We ran MACE-MPA-0 (machine-learned potential) on Co2MoVP4 (space group P-6m2, #187) and found that its volume is 13 Å³ per atom.
We ran PBE on Ba2NbSnO6 (space group P4/mmm, #123) and found that its volume is 15 Å³ per atom.
We ran PBEsol on TiCo2NiSi2 (space group Pmc21) (-1.5% uniaxial strain along [100]) and found that its volume is 11 Å³ per atom.
We ran PBEsol on NaLiSe2 (space group P6_3/mmc, #194) and found that its volume is 22 Å³ per atom.
When VMoC (space group P3m1, #156) is calculated with r2SCAN, the volume is 12 Å³ per atom.
We ran PET-OMat-S (machine-learned potential) on double perovskite Ba2CaOsO6 ((111) in-plane biaxial strain of +1%) (remark: not the ground state) and found that its volume is 15 Å³ per atom. When unstrained Ba2CaOsO6 (Fm-3m) is measured, the volume is 14.60 Å³/atom (diffraction).
We ran PBE on Fe4CdB4Pb (space group Cmmm, #65) (under 16 GPa pressure) and found that its volume is 10 Å³ per atom.
When rock salt LaSb (space group Fm-3m, #225) (under 1 GPa pressure) is calculated with PBE, the volume is 34 Å³ per atom. In experiments on LaSb (Fm-3m) at ambient pressure, the volume is 33.93 Å³/atom (diffraction).
We ran PET-OMat-S (machine-learned potential) on bcc K and found that its volume is 73 Å³ per atom. Experiment gives it a volume of 75.62 Å³/atom (diffraction).
When C11b WSi2 ((001) in-plane biaxial strain of -1%) is calculated with MACE-MPA-0 (machine-learned potential), the volume is 13 Å³ per atom. Experimentally, unstrained WSi2 (I4/mmm) has a volume of 13.48 Å³/atom (diffraction).
When NbMoWTiO8 (space group Pm) is calculated with PET-OMat-S (machine-learned potential) (remark: doubtful: it relaxed to a cell whose proportions differ from the given one's by over 8%), the volume is 12 Å³ per atom.
When GeSiO4 (space group Cmmm, #65) ((001) in-plane biaxial strain of +0.8%) is calculated with rigid-ion Morse (force field), the volume is 9 Å³ per atom.
When Mo5CrN6 (space group C2/m, #12) ((001) in-plane biaxial strain of -3%) is calculated with SevenNet-0 (machine-learned potential), the volume is 10 Å³ per atom.
When SnPbSi (space group Cm, #8) is calculated with PBEsol, the volume is 31 Å³ per atom.
When hcp Ir (space group P6_3/mmc, #194) is calculated with SevenNet-l3i5 (machine-learned potential), the volume is 15 Å³ per atom. In the lab, Ir (Fm-3m) shows a volume of 14.15 Å³/atom (diffraction).
We ran revPBE+D3(BJ) on SrSn2As2 (space group R-3m, #166) and found that its volume is 27 Å³ per atom. In experiments on it, the volume is 27.27 Å³/atom (diffraction).
We ran r2SCAN on Ta3PtSi4 (space group Pm) and found that its volume is 15 Å³ per atom.
We ran PET-OMat-S+D3(BJ) (machine-learned potential) on SrLaGaO4 (space group I4mm, #107) ((110) in-plane biaxial strain of +0.75%) and found that its volume is 14 Å³ per atom.
When TaSi2 (space group I4/mmm) is calculated with PBEsol, the volume is 14 Å³ per atom. Measurements on TaSi2 (P6422) find a volume of 14.47 Å³/atom (diffraction).
We ran PET-OMat-S (machine-learned potential) on HfGe2Si3N8 (space group Cm) (+0.8% uniaxial strain along [001]) and found that its volume is 10 Å³ per atom.
We ran r2SCAN on Na4MnN2S (space group P4/mmm) (at 6 GPa) and found that its volume is 14 Å³ per atom.
We ran PBE on rock salt LaP ((001) in-plane biaxial strain of -2.4%) and found that its volume is 27 Å³ per atom. Measurements on unstrained LaP (Fm-3m) find a volume of 27.18 Å³/atom (diffraction).
We ran r2SCAN on CaPb2TeO6 (space group Fm-3m, #225) and found that its volume is 14 Å³ per atom.
When KLaSn2S6 (space group P4/mmm, #123) is calculated with PW91, the volume is 26 Å³ per atom.